DFT results

rVV10 run on TaW2Se4Te2 (P3m1) finished: volume = 23.9 Å³ per atom
SevenNet-l3i5 (machine-learned potential) run on Na4WO5 (I4) finished: lowest optical phonon at the zone centre (negative if imaginary) = 142.0 cm⁻¹
DFT-PBEsol run on AuAgCl₆ (P312, No. 149), +2.25% biaxial strain in the (0001) plane, other dimensions held (remark: doubtful: the gap is so narrow that the bands may be crossed or inverted) finished: theoretical smallest direct gap = 0.222 eV
evGW0@r2SCAN run on Sr2Pb4O4BrCl3 (P1) finished: theoretical band gap = 3.64 eV
DFT-PBEsol run on stannite Cu₂HgGeS₄, -1% biaxial strain in the (110) plane finished: volume = 19.2 Å³ per atom [experiment: unstrained Cu2HgGeS4 (I-42m): volume = 19.84 Å³/atom (diffraction)]
DFT (LDA) run on CoNi₂In₃ (P-3m1, No. 164) finished: density of states within about 0.2 eV of the Fermi level = 0.776 states/eV per atom, largest spin moment on one atom = 0.001 μB
DFT (LDA) run on AlGa3O6 (R3), +3% biaxial strain in the (0001) plane finished: mean electron mass = 0.25 electron masses
PBEsol+D3 run on Cs₃K₂AuAs₂ (R-3m, No. 166) (remark: doubtful: it includes the strain energy of another functional's geometry) finished: energy of formation = -0.42 eV per atom
DFT-PBEsol run on SrMgZn₂In₂ (P-3m1, No. 164) finished: bulk modulus = 47 GPa
DFT-r2SCAN run on Mo2W5 (R-3m), on the lattice of Ta2W5 finished: elastic constant C33 = 418.7 GPa, elastic constant C44 = 150.5 GPa, Poisson's ratio (Hill average) = 0.281, longitudinal speed of sound in a polycrystal = 5.268 km/s, transverse speed of sound in a polycrystal = 2.909 km/s, elastic Debye temperature = 379.9 K
HSE06+BSE run on AgYS2O8 (C2/m) finished: binding energy of the lowest direct exciton = 2.461 eV, reflectance at 589 nm = 6.603 %, refractive index at 589 nm = 1.692
DFT-PBEsol run on In₅AlP₅Sb (Pmm2, No. 25), -1% uniaxial strain along [100] (remark: doubtful: the gap is so narrow that the bands may be inverted) finished: hole mass (harmonic mean over directions) = 0.337 m_e
PET-OMat-S (machine-learned potential) run on PuSn₂ (Cmmm, No. 65) (remark: doubtful: it relaxed to a cell whose proportions differ from the given one's by over 8%) finished: highest zone-centre vibration of the computed cell = 123.0 cm⁻¹
PET-MAD-S 1.6 (machine-learned potential) run on Y₅NbZn₆ (Immm, No. 71) finished: bulk modulus = 70 GPa
PET-OMat-S (machine-learned potential) run on GaAl₅B₂N₈ (P3m1, No. 156) finished: bulk modulus = 210 GPa
DFT-PBEsol run on Ca₂Fe₂Pb₂C (C2/m, No. 12), -4.5% biaxial strain in the (001) plane finished: volume = 18.9 Å³ per atom
DFT-r2SCAN run on BeSiSb₂ (Amm2, No. 38) finished: shear modulus (Hill average) = 38.79 GPa, Young's modulus (Hill average) = 95.77 GPa, Poisson's ratio (Hill average) = 0.234, longitudinal speed of sound in a polycrystal = 4.872 km/s, transverse speed of sound in a polycrystal = 2.869 km/s, elastic Debye temperature = 325.0 K
MS-PBEl run on FeTa₂Ga₂ (P4/mbm, No. 127) finished: volume = 15.3 Å³ per atom
DFT-HSE06 run on Ni₈Al (I4/mmm, No. 139) (remark: doubtful) finished: energy of formation = -0.24 eV per atom
DFT-r2SCAN run on BaPb₃ (R-3m, No. 166), +2.25% uniaxial strain along [0001] (remark: doubtful) finished: energy relative to the unstrained cell = 2.723 meV/atom
DFT-PBEsol run on HfO2 (Fm-3m), on the lattice of NpO2 finished: Poisson's ratio (Hill average) = 0.263 [experiment: unstrained HfO2 (phase not stated): Poisson's ratio = 0.2]
BEEF-vdW run on MgLa₂FeO₆ (R-3, No. 148) finished: largest spin moment on one atom = 1.689 μB
HSE06+D3 run on Mo₃Se₄Te₂ (P3m1, No. 156), at 3 GPa finished: change in volume = -6.355 %
DFT-PBEsol run on MoInO₂ (R-3m, No. 166) finished: theoretical band gap = 0.00 eV